Relaxed structures from a DFT study of Co on B's site in BN (P63/mmc)

They can include metastable forms and reference structures, such as a clean host or a free molecule. Learned potentials proposed many of the starting structures, and made any amorphous part.

A periodic cell (B47CoN48, charge +1, net moment 1 μB), relaxed in DD-RSH-CAM with forces of up to 0.14 eV/Å left:
96
Lattice="3.7508 -6.4965 6.5286 -7.5016 0 6.5286 -5.001 -8.662 0" pbc="T T T"
N -3.612 -8.021 1.493
B -3.733 -9.437 1.664
B -2.446 -7.208 1.666
N -2.488 -5.771 1.689
B -1.235 -5.051 1.684
B -3.718 -5.022 1.675
N -3.748 -3.59 1.707
N -1.246 -3.612 1.685
B -2.494 -2.891 1.704
B 0.005 -2.901 1.682
N -2.516 -1.455 1.706
N 0.003 -1.457 1.687
B -1.26 -0.764 1.675
N -2.501 -11.547 4.841
N 1.248 -5.053 4.845
B -3.757 -12.268 4.852
N -5 -11.55 4.886
B -7.497 -10.108 4.9
B -5 -10.104 4.891
B -2.503 -10.097 4.867
N -8.749 -9.385 4.888
N -6.249 -9.385 4.895
N -3.75 -9.382 4.884
N -1.251 -9.382 4.88
B -8.742 -7.945 4.869
B -6.247 -7.941 4.899
B -3.754 -7.937 4.9
B -1.254 -7.938 4.889
N -7.499 -7.22 4.883
N -5.001 -7.217 4.904
N -2.502 -7.218 4.895
N -0.001 -7.219 4.884
B -7.5 -5.777 4.885
B -5.003 -5.775 4.904
B -2.503 -5.775 4.902
B -0.009 -5.778 4.874
N -6.253 -5.052 4.892
N -3.752 -5.054 4.903
N -1.251 -5.054 4.898
B -6.249 -3.61 4.89
B -3.748 -3.612 4.905
B -1.251 -3.611 4.899
N -4.999 -2.888 4.896
N -2.498 -2.889 4.907
B -4.993 -1.45 4.875
Co -1.25 -13.716 7.043
N -2.63 -14.51 8.035
N -1.252 -12.12 8.029
B -3.799 -13.701 8.19
N -6.257 -12.271 8.185
N -3.765 -12.263 8.202
B -7.501 -11.551 8.18
B -5.015 -11.54 8.194
B -2.537 -11.512 8.19
N -9.981 -10.128 8.209
N -7.495 -10.11 8.183
N -5.004 -10.101 8.184
N -2.512 -10.081 8.215
B -8.735 -9.393 8.199
B -6.25 -9.382 8.18
B -3.764 -9.369 8.194
B -1.255 -9.37 8.22
N -8.723 -7.948 8.21
N -6.245 -7.941 8.179
N -3.756 -7.933 8.184
N -1.26 -7.935 8.208
B -7.482 -7.216 8.193
B -5.002 -7.215 8.176
B -2.509 -7.215 8.191
B -0.014 -7.221 8.219
N -7.495 -5.775 8.192
N -5.001 -5.775 8.181
N -2.51 -5.774 8.19
N -0.027 -5.777 8.214
B -6.248 -5.056 8.182
B -3.755 -5.054 8.172
B -1.268 -5.049 8.194
N -6.248 -3.616 8.191
N -3.747 -3.615 8.186
B -4.994 -2.905 8.192
B -7.473 -14.454 11.354
N -6.248 -13.715 11.371
B -6.244 -12.268 11.374
B -8.752 -12.24 11.352
N -7.5 -11.548 11.368
N -5.001 -11.549 11.405
B -7.503 -10.098 11.392
B -5.003 -10.105 11.406
N -6.253 -9.383 11.406
N -3.751 -9.385 11.408
B -6.259 -7.943 11.394
B -3.751 -7.949 11.377
N -5.002 -7.22 11.37
N -2.499 -7.221 11.373
B -5.028 -5.791 11.354
N -8.751 -13.715 11.456

A periodic cell (B47CoN48, charge -1, net moment 3 μB), relaxed in DD-RSH-CAM with forces of up to 0.17 eV/Å left:
96
Lattice="3.7508 -6.4965 6.5286 -7.5016 0 6.5286 -5.001 -8.662 0" pbc="T T T"
N -3.582 -8.038 1.432
B -3.7 -9.407 1.592
B -2.455 -7.25 1.595
N -2.496 -5.775 1.605
B -3.763 -5.009 1.608
N 0.003 -1.448 1.6
B -1.294 -0.733 1.605
B -1.26 -5.058 1.661
N -1.247 -3.612 1.695
B -0.001 -2.877 1.657
N -3.746 -3.573 1.774
B -2.503 -2.886 1.76
N -2.529 -1.466 1.77
B -3.756 -12.268 4.846
N -2.503 -11.547 4.83
N 1.247 -5.052 4.835
N -5.002 -11.548 4.878
B -7.499 -10.106 4.9
B -5.002 -10.103 4.881
B -2.503 -10.101 4.863
N -8.751 -9.384 4.898
N -6.251 -9.383 4.898
N -3.751 -9.383 4.882
N -1.25 -9.383 4.887
B -8.745 -7.942 4.869
B -6.248 -7.939 4.883
B -3.753 -7.939 4.884
B -1.253 -7.939 4.894
N -7.5 -7.219 4.883
N -5 -7.218 4.899
N -2.501 -7.218 4.902
N -0.001 -7.218 4.893
B -7.498 -5.776 4.879
B -5.001 -5.777 4.891
B -2.502 -5.776 4.901
B -0.005 -5.776 4.877
N -6.25 -5.053 4.896
N -3.751 -5.054 4.911
N -1.251 -5.053 4.9
B -6.25 -3.612 4.893
B -3.75 -3.612 4.908
B -1.251 -3.609 4.896
N -5 -2.889 4.909
N -2.5 -2.888 4.917
B -4.996 -1.448 4.886
Co -1.242 -13.718 7.039
N -2.667 -14.527 7.942
N -1.256 -12.082 7.944
B -3.793 -13.742 8.113
N -3.758 -12.267 8.111
B -2.498 -11.499 8.116
N -6.253 -12.272 8.194
B -7.492 -11.556 8.202
B -4.99 -11.555 8.171
N -9.961 -10.151 8.242
N -7.482 -10.117 8.21
N -5.001 -10.104 8.197
B -8.729 -9.397 8.232
B -6.24 -9.388 8.203
B -3.762 -9.363 8.23
N -8.693 -7.954 8.246
N -6.234 -7.943 8.206
N -3.759 -7.924 8.219
B -7.476 -7.22 8.218
B -5 -7.212 8.201
B -2.508 -7.215 8.236
N -7.496 -5.775 8.195
N -5.006 -5.772 8.195
N -2.52 -5.776 8.22
B -6.256 -5.05 8.192
B -3.757 -5.057 8.197
B -1.274 -5.053 8.228
N -6.249 -3.615 8.191
N -3.74 -3.624 8.206
B -4.988 -2.908 8.216
N -2.526 -10.057 8.264
B -1.258 -9.37 8.281
N -1.266 -7.931 8.273
B -0.015 -7.219 8.278
N -0.055 -5.778 8.259
B -7.482 -14.448 11.362
N -8.752 -13.715 11.398
N -6.247 -13.714 11.365
B -6.247 -12.269 11.375
B -8.753 -12.249 11.356
N -7.499 -11.547 11.361
N -4.999 -11.549 11.401
B -7.503 -10.102 11.4
B -5.001 -10.107 11.411
N -6.252 -9.384 11.414
N -3.751 -9.385 11.413
B -6.256 -7.942 11.405
B -3.75 -7.946 11.387
N -5.002 -7.223 11.369
N -2.499 -7.222 11.374
B -5.02 -5.786 11.362

A periodic cell (B47CoN48, charge -3, net moment 1 μB), relaxed in DD-RSH-CAM with forces of up to 0.23 eV/Å left:
96
Lattice="3.7508 -6.4965 6.5286 -7.5016 0 6.5286 -5.001 -8.662 0" pbc="T T T"
N -3.656 -8.003 1.403
B -3.79 -5.029 1.449
N -2.504 -5.774 1.484
N -3.752 -3.572 1.485
B -2.513 -2.873 1.544
B -3.726 -9.372 1.554
B -1.272 -5.057 1.558
N -1.258 -3.607 1.586
B -0.012 -2.866 1.624
N -2.528 -1.449 1.581
N -0.006 -1.44 1.664
B -1.286 -0.698 1.765
N -6.382 -8.01 2.045
Co -4.772 -7.094 2.809
B -3.767 -7.937 4.655
B -5.004 -5.794 4.653
B -3.747 -12.274 4.935
N -2.499 -11.557 4.909
B -7.498 -10.111 4.949
B -4.992 -10.11 4.947
B -2.516 -10.109 4.896
N -8.753 -9.385 4.926
N -3.752 -9.41 4.891
N -1.255 -9.381 4.873
B -8.755 -7.935 4.932
B -1.261 -7.926 4.908
N -2.482 -7.206 4.912
N 0.008 -7.215 4.921
B -7.505 -5.764 4.919
B -2.496 -5.774 4.946
B 0.005 -5.772 4.942
N 1.256 -5.055 4.927
N -6.275 -5.041 4.875
N -3.731 -5.046 4.917
B -6.259 -3.621 4.887
B -3.743 -3.629 4.919
N -5.001 -2.891 4.883
N -2.495 -2.89 4.948
B -4.999 -1.452 4.899
N -4.997 -11.558 4.953
N -6.257 -9.401 4.99
B -6.259 -7.944 4.991
N -7.521 -7.212 4.971
N -5.036 -7.239 4.987
N -1.236 -5.049 4.962
B -1.244 -3.612 4.956
N -1.265 -12.161 7.962
B -9.996 -7.257 7.991
B -2.484 -11.531 8.085
N -9.977 -10.141 8.115
N -2.527 -10.066 8.083
B -8.745 -9.394 8.117
B -3.762 -9.368 8.122
B -1.263 -9.374 8.065
N -8.711 -7.953 8.075
N -3.766 -7.926 8.138
N -1.273 -7.931 8.101
B -7.492 -7.222 8.117
B -5.007 -7.211 8.132
B -2.515 -7.213 8.116
B -0.018 -7.217 8.122
N -7.506 -5.775 8.125
N -5.014 -5.771 8.147
N -2.521 -5.773 8.136
N -0.041 -5.777 8.143
B -3.763 -5.058 8.139
B -1.266 -5.059 8.144
B -6.265 -5.047 8.133
N -6.258 -3.609 8.143
B -4.997 -2.899 8.144
N -6.257 -12.276 8.175
N -3.759 -12.272 8.212
B -7.499 -11.559 8.163
B -4.988 -11.562 8.179
N -7.493 -10.118 8.157
N -5.006 -10.106 8.156
B -6.247 -9.389 8.152
N -6.244 -7.943 8.152
N -3.749 -3.621 8.156
B -3.757 -13.749 8.312
N -8.751 -13.719 11.422
N -6.257 -13.712 11.43
B -6.259 -12.268 11.436
N -7.507 -11.546 11.415
N -5.014 -11.541 11.437
B -7.514 -10.1 11.413
B -5.007 -10.101 11.426
N -6.257 -9.378 11.414
N -3.758 -9.377 11.429
B -6.251 -7.934 11.438
B -3.751 -7.938 11.434
N -4.999 -7.214 11.437
N -2.5 -7.222 11.421
B -7.504 -14.438 11.46
B -8.755 -12.277 11.458
B -4.996 -5.77 11.453

A periodic cell (B47CoN48, charge -4), relaxed in DD-RSH-CAM with forces of up to 0.10 eV/Å left:
96
Lattice="3.7508 -6.4965 6.5286 -7.5016 0 6.5286 -5.001 -8.662 0" pbc="T T T"
N -3.739 -3.591 1.539
N -2.512 -1.463 1.542
B -1.257 -5.066 1.614
N -1.239 -3.616 1.588
B -2.498 -2.889 1.551
B 0.007 -2.875 1.617
B -3.716 -9.365 1.698
B -2.498 -7.258 1.696
N -2.482 -5.778 1.676
B -3.774 -5.051 1.705
N 0.012 -1.458 1.674
B -1.263 -0.701 1.7
N -3.648 -7.999 1.799
N -6.341 -8.001 1.861
N -4.993 -5.663 1.879
Co -4.99 -7.225 3.176
B -6.198 -7.918 4.699
B -3.81 -7.909 4.66
B -4.995 -5.832 4.704
B -3.747 -12.276 4.92
N -4.993 -11.565 4.919
N -2.5 -11.557 4.909
B -7.477 -10.105 4.883
B -4.998 -10.11 4.886
B -2.526 -10.1 4.888
N -8.75 -9.383 4.87
N -6.248 -9.41 4.884
N -3.752 -9.408 4.871
N -1.255 -9.381 4.868
B -8.738 -7.926 4.877
B -1.269 -7.923 4.872
N -7.524 -7.205 4.856
N -2.481 -7.206 4.859
N 0.008 -7.215 4.889
B -7.506 -5.773 4.864
B -2.495 -5.776 4.873
B 0.006 -5.774 4.906
N -1.233 -5.052 4.907
N 1.259 -5.058 4.91
N -6.274 -5.039 4.858
N -3.726 -5.042 4.878
B -6.255 -3.628 4.871
B -3.739 -3.631 4.879
B -1.243 -3.613 4.907
N -5 -2.888 4.869
N -2.49 -2.893 4.898
B -4.988 -1.449 4.878
N -5.008 -7.213 5.129
N -6.241 -12.282 8.122
B -7.481 -11.562 8.11
B -4.97 -11.566 8.149
N -9.963 -10.141 8.121
N -7.475 -10.122 8.116
N -4.987 -10.112 8.116
N -2.505 -10.08 8.087
B -8.73 -9.397 8.117
B -6.228 -9.395 8.096
B -3.739 -9.38 8.078
B -1.245 -9.385 8.072
N -8.702 -7.958 8.117
N -6.229 -7.951 8.104
N -3.747 -7.935 8.084
N -1.254 -7.939 8.062
B -7.48 -7.231 8.1
B -4.991 -7.222 8.071
B -2.497 -7.223 8.063
B 0.002 -7.224 8.075
N -7.486 -5.783 8.121
N -4.994 -5.779 8.104
N -2.504 -5.781 8.086
N -0.026 -5.784 8.09
B -6.246 -5.057 8.104
B -3.746 -5.063 8.087
B -1.248 -5.066 8.094
N -6.237 -3.619 8.128
N -3.731 -3.625 8.11
B -4.982 -2.9 8.115
B -3.732 -13.752 8.244
N -3.748 -12.273 8.226
B -2.458 -11.544 8.247
B -7.501 -14.436 11.444
N -8.751 -13.716 11.429
N -6.261 -13.709 11.421
B -8.758 -12.272 11.45
B -6.26 -12.267 11.432
N -7.511 -11.545 11.423
N -5.019 -11.537 11.423
B -7.519 -10.097 11.417
B -5.008 -10.101 11.42
N -6.259 -9.378 11.411
N -3.759 -9.377 11.415
B -6.254 -7.935 11.425
B -3.749 -7.94 11.428
N -4.999 -7.217 11.426
N -2.499 -7.219 11.415
B -4.996 -5.774 11.451

A periodic cell (B47CoN48, charge -4), relaxed in DD-RSH-CAM with forces of up to 0.15 eV/Å left:
96
Lattice="3.7508 -6.4965 6.5286 -7.5016 0 6.5286 -5.001 -8.662 0" pbc="T T T"
N -3.63 -8.005 1.388
B -1.279 -0.712 1.446
B -2.481 -7.258 1.539
B -2.505 -2.897 1.52
B 0.009 -2.879 1.55
N -2.521 -1.475 1.471
N 0.011 -1.454 1.479
N -2.488 -5.782 1.646
B -1.256 -5.064 1.609
N -3.744 -3.597 1.559
N -1.241 -3.615 1.566
B -3.773 -5.047 1.742
N -4.99 -5.639 2.027
Co -4.966 -7.479 2.815
B -6.236 -7.928 4.665
B -3.76 -7.922 4.669
B -3.746 -12.276 4.936
N -2.497 -11.553 4.92
B -7.484 -10.097 4.932
B -2.514 -10.105 4.918
N -8.754 -9.382 4.884
N -6.249 -9.4 4.936
N -3.75 -9.399 4.937
N -1.251 -9.381 4.872
B -8.748 -7.928 4.883
B -1.252 -7.932 4.887
N -7.523 -7.203 4.869
N -2.474 -7.201 4.895
N 0.009 -7.212 4.886
B -7.513 -5.778 4.912
B -2.492 -5.778 4.944
B 0.008 -5.777 4.911
N 1.256 -5.051 4.898
N -1.24 -5.047 4.944
B -6.259 -3.607 4.914
B -3.744 -3.607 4.949
N -5.002 -2.884 4.918
B -4.997 -1.441 4.89
N -4.996 -11.556 4.969
B -4.996 -10.105 4.968
N -5.004 -7.174 4.992
B -5.002 -5.763 4.992
N -6.266 -5.034 4.961
N -3.74 -5.035 4.984
B -1.243 -3.61 4.959
N -2.496 -2.885 4.952
N -2.597 -14.495 7.986
B -11.201 -9.382 7.984
B -3.748 -13.745 8.094
N -9.956 -10.143 8.075
N -2.507 -10.082 8.143
B -8.721 -9.392 8.119
B -3.744 -9.372 8.144
B -1.249 -9.383 8.109
N -8.694 -7.952 8.113
N -1.254 -7.942 8.098
B -7.47 -7.225 8.142
B -2.497 -7.218 8.133
B -0.004 -7.221 8.057
N -7.488 -5.778 8.141
N -0.035 -5.783 8.086
B -6.247 -5.052 8.149
B -1.257 -5.056 8.144
N -6.236 -3.614 8.127
B -4.976 -2.9 8.13
N -6.244 -12.279 8.175
N -3.744 -12.274 8.22
B -4.976 -11.556 8.197
B -7.482 -11.55 8.177
N -7.473 -10.113 8.165
N -4.987 -10.109 8.189
B -6.228 -9.383 8.168
N -6.224 -7.941 8.167
N -3.747 -7.933 8.156
B -4.989 -7.212 8.155
N -4.997 -5.772 8.171
N -2.508 -5.781 8.158
B -3.746 -5.056 8.17
N -3.731 -3.622 8.17
B -2.464 -11.537 8.307
B -7.504 -14.436 11.43
N -8.754 -13.718 11.399
N -6.258 -13.714 11.413
B -8.756 -12.281 11.43
B -6.263 -12.277 11.421
N -7.51 -11.549 11.41
N -5.015 -11.546 11.429
B -7.514 -10.11 11.396
B -5.013 -10.11 11.404
N -6.258 -9.379 11.389
N -3.761 -9.381 11.407
B -6.251 -7.94 11.397
B -3.748 -7.942 11.4
N -4.997 -7.22 11.388
N -2.5 -7.217 11.395
B -4.999 -5.778 11.428

A periodic cell (B47CoN48), relaxed in DD-RSH-CAM with forces of up to 0.19 eV/Å left:
96
Lattice="3.7508 -6.4965 6.5286 -7.5016 0 6.5286 -5.001 -8.662 0" pbc="T T T"
Co -4.997 -7.221 0.761
B -3.723 -9.407 1.642
N -6.347 -7.994 1.555
N -3.65 -7.999 1.562
B -2.466 -7.23 1.643
N -2.495 -5.774 1.633
N -5.003 -5.665 1.554
B -1.249 -5.054 1.65
B -3.747 -5.025 1.65
B 0.001 -2.888 1.649
N 0.002 -1.449 1.632
B -1.272 -0.739 1.65
N -3.749 -3.588 1.713
N -1.249 -3.61 1.665
B -2.502 -2.887 1.704
N -2.518 -1.456 1.712
N -2.501 -11.548 4.843
N 1.249 -5.053 4.847
B -3.755 -12.269 4.852
N -5 -11.55 4.881
B -7.498 -10.107 4.897
B -5.001 -10.104 4.885
B -2.503 -10.1 4.869
N -8.75 -9.385 4.89
N -6.25 -9.384 4.895
N -3.751 -9.383 4.885
N -1.251 -9.383 4.883
B -8.744 -7.943 4.873
B -6.248 -7.94 4.888
B -3.753 -7.938 4.889
B -1.254 -7.939 4.89
N -7.5 -7.218 4.885
N -5.001 -7.218 4.905
N -2.501 -7.218 4.898
N -0.001 -7.218 4.886
B -7.499 -5.775 4.883
B -5.001 -5.777 4.894
B -2.503 -5.776 4.899
B -0.006 -5.776 4.876
N -6.251 -5.053 4.894
N -3.75 -5.053 4.905
N -1.25 -5.053 4.896
B -6.25 -3.612 4.89
B -3.749 -3.611 4.903
B -1.251 -3.61 4.894
N -5 -2.888 4.899
N -2.499 -2.888 4.906
B -4.995 -1.448 4.88
N -3.758 -12.268 8.149
B -3.781 -13.723 8.166
N -6.253 -12.273 8.176
B -7.497 -11.553 8.179
B -5.001 -11.549 8.167
B -2.508 -11.519 8.167
N -9.979 -10.13 8.214
N -7.491 -10.112 8.184
N -5 -10.104 8.177
N -2.514 -10.08 8.222
B -8.737 -9.392 8.203
B -6.245 -9.386 8.179
B -3.757 -9.37 8.197
B -1.256 -9.374 8.228
N -8.72 -7.949 8.214
N -6.242 -7.942 8.182
N -3.756 -7.931 8.188
N -1.26 -7.935 8.217
B -7.486 -7.22 8.192
B -5.001 -7.215 8.177
B -2.506 -7.216 8.196
B -0.011 -7.219 8.227
N -7.498 -5.776 8.178
N -5.003 -5.773 8.177
N -2.512 -5.775 8.191
N -0.03 -5.776 8.22
B -6.253 -5.052 8.173
B -3.755 -5.055 8.175
B -1.265 -5.054 8.196
N -6.249 -3.613 8.176
N -3.745 -3.617 8.184
B -4.993 -2.9 8.191
B -7.484 -14.447 11.353
N -8.751 -13.715 11.408
N -6.249 -13.715 11.375
B -8.752 -12.252 11.35
B -6.247 -12.269 11.379
N -7.501 -11.548 11.372
N -5.001 -11.549 11.403
B -7.503 -10.1 11.399
B -5.001 -10.106 11.408
N -6.252 -9.384 11.409
N -3.751 -9.384 11.409
B -6.257 -7.942 11.402
B -3.751 -7.945 11.385
N -5.002 -7.22 11.376
N -2.499 -7.22 11.379
B -5.018 -5.785 11.353

A periodic cell (B47CoN48, net moment 4 μB), relaxed in DD-RSH-CAM with forces of up to 0.19 eV/Å left:
96
Lattice="3.7508 -6.4965 6.5286 -7.5016 0 6.5286 -5.001 -8.662 0" pbc="T T T"
N -6.383 -8.005 1.533
N -3.603 -8.035 1.457
B -3.703 -9.427 1.601
B -2.45 -7.243 1.605
N -2.5 -5.78 1.616
B -1.255 -5.057 1.649
B -3.753 -5.017 1.622
B 0 -2.887 1.649
N 0.005 -1.448 1.616
B -1.278 -0.74 1.639
N -3.745 -3.585 1.712
N -1.249 -3.612 1.668
B -2.502 -2.887 1.707
N -2.518 -1.461 1.716
B -3.756 -12.268 4.87
N -5 -11.55 4.882
N -2.501 -11.547 4.86
B -7.498 -10.108 4.892
B -5.002 -10.104 4.88
B -2.504 -10.097 4.868
N -8.75 -9.385 4.888
N -6.25 -9.384 4.888
N -3.751 -9.383 4.876
N -1.251 -9.383 4.881
B -8.742 -7.944 4.871
B -6.248 -7.94 4.877
B -3.754 -7.938 4.879
B -1.255 -7.938 4.887
N -7.5 -7.218 4.877
N -5.001 -7.218 4.891
N -2.502 -7.218 4.888
N -0.001 -7.219 4.889
B -7.499 -5.776 4.877
B -5.001 -5.777 4.883
B -2.503 -5.776 4.89
B -0.009 -5.777 4.882
N -6.251 -5.053 4.886
N -3.751 -5.054 4.895
N -1.251 -5.053 4.892
N 1.248 -5.053 4.87
B -6.25 -3.612 4.886
B -3.749 -3.612 4.895
B -1.251 -3.61 4.892
N -5 -2.889 4.894
N -2.499 -2.889 4.902
B -4.993 -1.45 4.881
Co -1.242 -13.717 7.18
N -1.267 -12.112 8.008
N -3.758 -12.264 8.136
B -2.517 -11.491 8.136
B -3.799 -13.726 8.157
N -6.254 -12.269 8.185
B -7.498 -11.555 8.188
B -5 -11.547 8.169
N -9.966 -10.15 8.215
N -7.487 -10.115 8.19
N -5.004 -10.102 8.181
N -2.524 -10.058 8.222
B -8.731 -9.397 8.203
B -6.245 -9.383 8.184
B -3.765 -9.361 8.202
B -1.255 -9.37 8.228
N -8.703 -7.951 8.213
N -6.234 -7.939 8.189
N -3.756 -7.925 8.197
N -1.259 -7.933 8.224
B -7.476 -7.22 8.197
B -4.997 -7.21 8.185
B -2.504 -7.216 8.205
B -0.01 -7.218 8.233
N -7.5 -5.776 8.183
N -5.008 -5.771 8.188
N -2.516 -5.777 8.203
N -0.047 -5.775 8.228
B -6.257 -5.051 8.181
B -3.756 -5.061 8.184
B -1.274 -5.05 8.206
N -6.25 -3.614 8.183
N -3.743 -3.626 8.197
B -4.987 -2.912 8.2
B -7.473 -14.453 11.407
N -6.248 -13.715 11.387
B -6.246 -12.269 11.392
B -8.752 -12.24 11.407
N -7.501 -11.547 11.388
N -5.001 -11.549 11.403
B -7.503 -10.098 11.402
B -5.002 -10.106 11.409
N -6.252 -9.383 11.409
N -3.751 -9.384 11.412
B -6.258 -7.943 11.409
B -3.75 -7.947 11.402
N -5.002 -7.22 11.4
N -2.498 -7.221 11.394
B -5.028 -5.79 11.414
N -8.75 -13.715 11.544

A periodic cell (B47CoN48, net moment 4 μB), relaxed in DD-RSH-CAM with forces of up to 0.13 eV/Å left:
96
Lattice="3.7508 -6.4965 6.5286 -7.5016 0 6.5286 -5.001 -8.662 0" pbc="T T T"
N -3.749 -3.58 1.534
B -2.504 -2.885 1.537
N -2.522 -1.46 1.528
N -2.503 -5.777 1.649
B -1.256 -5.055 1.605
N -1.252 -3.612 1.582
B -0.001 -2.89 1.606
N 0.002 -1.452 1.645
B -1.281 -0.743 1.626
B -3.709 -9.428 1.658
B -2.46 -7.24 1.654
B -3.753 -5.01 1.656
N -6.381 -8.009 1.751
N -3.613 -8.035 1.797
N -5.016 -5.602 1.844
Co -4.997 -7.225 2.634
N -5 -7.218 4.767
B -3.749 -12.273 4.903
N -2.499 -11.551 4.904
N -5.001 -11.549 4.907
B -7.508 -10.108 4.908
B -5.001 -10.112 4.92
B -2.493 -10.112 4.912
N -8.753 -9.383 4.897
N -6.252 -9.385 4.921
N -3.749 -9.386 4.927
N -1.249 -9.385 4.893
B -6.279 -7.954 4.908
B -3.722 -7.956 4.911
B -8.761 -7.942 4.911
B -1.241 -7.944 4.901
N -7.504 -7.218 4.924
N -2.497 -7.218 4.922
N 0.002 -7.218 4.884
B -7.508 -5.771 4.923
B -2.495 -5.771 4.918
B 0.003 -5.775 4.893
B -5.002 -5.742 4.913
N -1.25 -5.052 4.901
N 1.25 -5.052 4.892
N -6.252 -5.05 4.933
N -3.749 -5.05 4.93
B -6.254 -3.6 4.912
B -3.752 -3.601 4.912
B -1.251 -3.609 4.904
N -5.002 -2.886 4.9
N -2.501 -2.886 4.904
B -5.005 -1.441 4.895
N -6.255 -12.27 8.127
B -7.499 -11.555 8.123
B -5.003 -11.547 8.143
N -9.971 -10.147 8.1
N -7.49 -10.114 8.118
N -5.005 -10.1 8.123
N -2.525 -10.059 8.085
B -8.735 -9.397 8.107
B -6.248 -9.385 8.119
B -3.766 -9.36 8.099
B -1.258 -9.366 8.074
N -8.711 -7.95 8.099
N -6.24 -7.94 8.109
N -3.762 -7.923 8.097
N -1.265 -7.929 8.075
B -7.484 -7.22 8.111
B -5.004 -7.208 8.121
B -2.509 -7.211 8.097
B -0.014 -7.217 8.069
N -7.502 -5.778 8.127
N -5.009 -5.771 8.119
N -2.515 -5.774 8.11
N -0.041 -5.774 8.082
B -6.259 -5.051 8.128
B -3.757 -5.057 8.122
B -1.271 -5.05 8.104
N -6.25 -3.615 8.13
N -3.744 -3.623 8.12
B -4.989 -2.911 8.114
B -3.793 -13.724 8.169
N -3.759 -12.261 8.189
B -2.518 -11.49 8.202
B -7.505 -14.436 11.426
N -8.752 -13.715 11.415
N -6.252 -13.715 11.431
B -8.751 -12.275 11.427
B -6.254 -12.272 11.43
N -7.501 -11.55 11.421
N -5.001 -11.55 11.434
B -7.499 -10.108 11.417
B -5.002 -10.105 11.422
N -6.25 -9.384 11.407
N -3.751 -9.383 11.423
B -6.248 -7.94 11.411
B -3.752 -7.938 11.418
N -5 -7.218 11.409
N -2.501 -7.217 11.417
B -4.999 -5.774 11.422

A periodic cell (B47CoN48, charge +2, net moment 4 μB), relaxed in DD-RSH-CAM with forces of up to 0.18 eV/Å left:
96
Lattice="3.7508 -6.4965 6.5286 -7.5016 0 6.5286 -5.001 -8.662 0" pbc="T T T"
B -3.718 -9.457 1.542
N -1.247 -3.611 1.547
B -2.493 -2.895 1.547
B 0.009 -2.906 1.531
N -2.51 -1.459 1.526
N 0.007 -1.452 1.488
B -1.26 -0.787 1.497
B -2.428 -7.212 1.588
N -2.502 -5.775 1.551
B -3.718 -5.009 1.572
B -1.236 -5.05 1.555
N -3.747 -3.594 1.56
N -6.401 -8.021 1.724
N -3.626 -8.024 1.782
N -5.022 -5.634 1.774
Co -5.051 -7.247 2.865
B -3.751 -12.273 4.897
N -2.499 -11.552 4.907
N -5.001 -11.548 4.907
B -7.509 -10.109 4.926
B -2.491 -10.113 4.921
N -8.753 -9.383 4.91
N -1.248 -9.386 4.9
B -8.76 -7.943 4.924
B -1.238 -7.945 4.913
N -4.996 -7.215 4.928
N 0.002 -7.218 4.885
B -7.508 -5.769 4.946
B -2.493 -5.77 4.944
B 0 -5.775 4.887
N -1.251 -5.052 4.901
N 1.25 -5.053 4.892
N -6.252 -5.048 4.95
B -6.254 -3.597 4.91
B -3.751 -3.598 4.92
B -1.251 -3.608 4.904
N -5.002 -2.885 4.898
N -2.5 -2.885 4.905
B -5.004 -1.442 4.892
B -4.999 -10.113 4.953
N -6.251 -9.384 4.966
N -3.747 -9.386 4.958
B -6.279 -7.956 5.015
B -3.717 -7.956 4.997
N -7.503 -7.218 4.964
N -2.494 -7.218 4.952
B -5 -5.737 4.995
N -3.748 -5.047 4.953
B -3.825 -13.687 8.038
N -3.765 -12.257 8.027
N -6.259 -12.269 8.115
B -7.505 -11.548 8.137
B -5.026 -11.533 8.08
B -2.556 -11.486 8.069
N -9.982 -10.137 8.098
N -7.497 -10.105 8.137
N -5.006 -10.098 8.117
N -2.519 -10.071 8.093
B -8.734 -9.395 8.123
B -6.251 -9.377 8.14
B -3.773 -9.356 8.12
B -1.255 -9.364 8.101
N -8.719 -7.944 8.118
N -6.244 -7.936 8.142
N -3.751 -7.925 8.137
N -1.251 -7.933 8.11
B -7.477 -7.21 8.134
B -2.503 -7.207 8.134
B -0.011 -7.217 8.081
N -7.5 -5.772 8.121
N -5.006 -5.776 8.149
N -2.514 -5.771 8.143
N -0.03 -5.77 8.072
B -6.247 -5.055 8.135
B -1.28 -5.045 8.115
N -6.25 -3.616 8.109
N -3.745 -3.618 8.147
B -4.99 -2.918 8.121
B -4.999 -7.212 8.158
B -3.759 -5.055 8.152
B -7.503 -14.438 11.419
N -8.752 -13.716 11.432
N -6.252 -13.715 11.437
B -8.75 -12.274 11.421
B -6.252 -12.272 11.425
N -7.501 -11.552 11.423
N -5 -11.55 11.428
B -7.498 -10.108 11.411
B -5.002 -10.105 11.407
N -6.251 -9.384 11.4
N -3.752 -9.383 11.409
B -6.25 -7.942 11.4
B -3.752 -7.939 11.405
N -5.001 -7.218 11.411
N -2.501 -7.218 11.419
B -5.001 -5.775 11.41
